Calculated properties

compound & symmetry & case & experiment & method & remark & result \\
\hline
Ag & Fm-3m & - & a = 4.09 Å (fcc, 300 K, derived from recommended density) & PBE+D3 & - & a-axis lattice constant 4.073 Å \\
CsYHgSe3 & Cmcm & - & optical gap 2.54 eV (orthorhombic, single crystal, (001) face) & PBE0 & - & calculated band gap 2.98 eV \\
Ca5(PO4)3F & P63/m & - & a = 9.38, c = 6.86 Å (apatite) & PBE0 & - & a-axis lattice constant 9.411 Å; length of lattice vector c 6.866 Å \\
cadmoselite (CdSe) & - & r2SCAN-D4 optimized structure & refractive index 2.6 (300 K, near band gap, long-wavelength side), size of the birefringence 0.019 (single crystal, positive (ne > no)) & r2SCAN meta-GGA & of the electrons alone, at long wavelengths & refr. index 2.52; Δn 0.0162 \\
alpha-Dy2S3 & - & - & volume 21.38 Å³/atom (diffraction) & MS2 & - & atomic volume 21.1 A^3/atom \\
Ba6SbB3S12 & P21/c & - & - & r2SCAN meta-GGA & - & cohesive energy per atom 4.77 eV atom⁻¹ \\
red bronze KMo3O9 & C2/m & - & - & vdW-DF2 & - & calculated band gap 0.58 eV \\
TbN & Fm-3m & - & - & PBE0 & - & orientation-averaged shear modulus G 130 GPa; isotropic Young's modulus 312 GPa; Poisson's ratio (polycrystalline average) 0.197; elastic stiffness constant C11 345 GPa; elastic stiffness constant C12 84.3 GPa; elastic stiffness constant C13 84.3 GPa \\